Simulation summary

Sc2Ni4PbSn [P4/mmm] by PBEsol, at 300 K with vibrations -> mean atomic volume at room temperature from the PBEsol functional with lattice vibrations 15.29 A^3/atom
trigonal Al₂YSi₂ [#164] by PBEsol, at 300 K with vibrations -> mean atomic volume at room temperature from the PBEsol functional with lattice vibrations 19.84 A^3/atom [experiment: volume = 20.06 Å³/atom (diffraction)]
orthorhombic Ga₃Si₅P₂ [#25] by PBEsol, at 300 K with vibrations -> mean atomic volume at room temperature from the PBEsol functional with lattice vibrations 20.52 A^3/atom
NdOsRhB2 [Fdd2] by PBEsol, at 300 K with vibrations -> mean atomic volume at room temperature from the PBEsol functional with lattice vibrations 14.79 A^3/atom
cubic Al₄Pd₃Ru [#229] by PBEsol, at 300 K with vibrations -> mean atomic volume at room temperature from the PBEsol functional with lattice vibrations 13.93 A^3/atom
hexagonal TiZr₅ [#189] by PBEsol, at 300 K with vibrations -> mean atomic volume at room temperature from the PBEsol functional with lattice vibrations 21.63 A^3/atom
tetragonal Zn₂SmGe₂ [#139] by PBEsol, at 300 K with vibrations -> mean atomic volume at room temperature from the PBEsol functional with lattice vibrations 18.74 A^3/atom
NbGa3 [I4/mmm] by PBEsol, at 300 K with vibrations -> mean atomic volume at room temperature from the PBEsol functional with lattice vibrations 15.62 A^3/atom [experiment: volume = 15.65 Å³/atom (293 K, diffraction)]
tetragonal Ir₅Mg₂SiB₂ [#127] by PBEsol, at 300 K with vibrations -> mean atomic volume at room temperature from the PBEsol functional with lattice vibrations 12.64 A^3/atom [experiment: volume = 12.56 Å³/atom (diffraction)]
zinc-blende ZnS [#216] by PBEsol, at 300 K with vibrations -> mean atomic volume at room temperature from the PBEsol functional with lattice vibrations 19.38 A^3/atom [experiment: volume = 19.78 Å³/atom (diffraction)]
MnZr6I12 [R-3] by PBEsol, at 300 K with vibrations -> mean atomic volume at room temperature from the PBEsol functional with lattice vibrations 33.42 A^3/atom
cubic TaH₂ [#225] by PBEsol, at 300 K with vibrations -> mean atomic volume at room temperature from the PBEsol functional with lattice vibrations 7.76 A^3/atom